{"compound": "zinc-blende BeS", "space_group": "F-43m", "method": "the RPA on formation and cohesion (on r2SCAN's orbitals)", "formation energy E_f at the RPA level [eV atom⁻¹]": -1.33, "E_coh (RPA) [eV atom⁻¹]": 4.29, "experimental value": "formation enthalpy -233 kJ/mol (298 K, thermochemical tables), cohesive energy 824 kJ/mol (heats of formation)"}